TeO2 (P21/m, #11), NM calculation by r2SCAN+rVV10 -> formation enthalpy -1.02 eV per atom; vs experimental value: TeO2 (P43212): formation enthalpy = -321.6 kJ/mol, or -1.111 eV/atom (combustion calorimetry)
Ca2(C2O4)(O2) (C2/m, #12), (111) slab by DFT (r2SCAN) -> VBM depth below vacuum 5.79 eV
LaPrAl2O6 (Pmma) by DFT (r2SCAN) (remark: 4f levels left out) -> computed bandgap energy 4.11 eV
Cu2Hg2SnSe5 (P4/mmm, #123) by r2SCAN+rVV10 -> magnetization M 0.00 Bohr magnetons per atom
Mn3Co2Si (Fd-3m, #227), (111) slab by DFT (r2SCAN) -> electron work function 3.86 eV
Tl2Sb2SeS3 (P-1, #2), (201) slab by r2SCAN+rVV10 -> surface energy σ 0.27 J m-2
Mg2Si2AsP3 (C2) by hybrid DFT (HSE06) -> average volume per atom 21.4 Å^3/atom
CuGaMoO5 (P-1, #2) by DFT (r2SCAN) -> formation enthalpy -1.75 eV per atom
As2Se3 (C2/m, #12) by r2SCAN+D4 -> magnetization M 0.00 Bohr magnetons per atom
GaAsSe (Pm, #6) by DFT (r2SCAN) -> average volume per atom 26.1 Å^3/atom
Ba3Mn2Cu4As2Te4 (I4/mmm), (001) surface by r2SCAN+rVV10 -> surface energy σ 0.64 J m-2
SrCa2In2N4 (C2/c, #15) by DFT (r2SCAN) -> mass density 5.09 g/cm3, energy relative to competing phases 146 meV/atom, cohesive energy 3.90 eV per atom
Li2IrTeSe5 (P212121, #19) by DFT (r2SCAN) -> average volume per atom 21.2 Å^3/atom
Li5Fe2AlO8 (C2, #5) by r2SCAN+U -> shear modulus 98 GPa, E 232 GPa
Nb5B3 (Cmcm) by DFT (r2SCAN) -> mass density 7.89 g/cm3, energy relative to competing phases 37 meV/atom, cohesive energy 6.97 eV per atom, N(E_F) 0.41 per eV per atom
LaMn2 (P4/nmm, #129) by r2SCAN+rVV10 -> average volume per atom 23.6 Å^3/atom